crystal & symmetry & functional & computed band gap [eV] & measured \\
\hline
LuYTaVO$_8$ & #5 & HSE06 & 4.2 & - \\
Cs$_3$FeO$_3$ & #11 & r2SCAN+rVV10 & 0.9 & - \\
Y4Rh4Si7 & Cm & r2SCAN & 0.0 & - \\
β-BaZn$_2$P$_2$ & - & HSEsol & 0.3 & - \\
Tl3AsSe3 & R3m & HSEsol & 0.9 & band gap = 1.3 eV \\
CsPtSn & #216 & HSE06 & 0.8 & - \\
RbGeCl$_3$ (rubidium germanium chloride) & #161 & rev-vdW-DF2 & 2.0 & RbGeCl3 (P21/m): optical gap = 3.9 eV (powder, UV-visible absorption edge) \\
Ca$_2$YN$_2$ & #59 & r2SCAN & 0.0 & - \\